First-principles data

With r²SCAN, we obtain for galaxite (MnAl2O4) an atomic volume of 9.8 Å³/atom.
Calculations on BiGaPAs (space group Pmm2) with PBEsol yield a DOS near E_F (about ±0.2 eV) of 0.293 states/eV per atom and an average electron speed at the Fermi level of 5.244 10⁵ m/s.
Calculations on NbMo2S3Se3 (space group P3m1) with PBE+D3(BJ) yield a DOS near E_F (about ±0.2 eV) of 0.284 states/eV per atom.
With PBEsol, we obtain for In2BSbAs2 (space group Imm2) (-2.25% (001) biaxial strain, out-of-plane dimension fixed) (remark: doubtful) an E_strain of 12.18 meV/atom.
Calculations on AlB7P8 (space group P-6m2) with rev-vdW-DF2 yield a calculated E_gap of 0.00 eV.
Calculations on AlB7N8 (space group Cm) with PBE+D3(BJ) yield a m_e* of 1.61 m0.
With SevenNet-l3i5 (machine-learned potential), we obtain for Au2PdIn (space group P3m1) (remark: without LO-TO splitting) a highest optical phonon frequency at Γ of 186 cm-1.
With LAK, we obtain for Cu4SnSb10 (space group R3m) (remark: doubtful: it includes the strain energy of another functional's geometry) an E_form of 0.08 eV per atom.
Calculations on cubic SrTiO3 (space group Pm-3m) (-0.75% biaxial strain in the (111) plane) with PBEsol (remark: without LO-TO splitting) yield a highest optical phonon frequency at Γ of 552 cm-1. Measurements on unstrained SrTiO3 (cubic perovskite, Pm-3m) find a highest zone-centre phonon of 546.1 cm⁻¹ (single crystal, 300 K, FTIR reflectivity).
With MACE-MPA-0 (machine-learned potential), we obtain for HfZrTiO6 (space group Imm2) an atomic volume of 10.6 Å³/atom.
Calculations on Nb2Si3C3Sn2 (space group R3m) with PET-OMat-S (machine-learned potential) yield an E_form of 0.35 eV per atom.
With LDA, we obtain for PdIrGe (space group P6_3/mmc) a lowest optical phonon frequency at Γ (imaginary shown as negative) of -44.30 cm-1.
With PBEsol, we obtain for CaPbC2O6 (space group R-3) a m_e* of 1.19 m0.
Calculations on Cs2NaFeF6 (space group Fm-3m) with optB88-vdW yield an atomic volume of 16.6 Å³/atom. Measurements on Cs2NaFeF6 (Fm-3m) find a volume of 16.68 Å³/atom (diffraction).
Calculations on Zn3Ge2 (space group P4/mbm) with MACE-MPA-0 (machine-learned potential) yield an atomic volume of 17.9 Å³/atom.
Calculations on GeSi5 (space group I-4m2) with Tersoff (force field) (remark: without LO-TO splitting) yield a highest optical phonon frequency at Γ of 525 cm-1.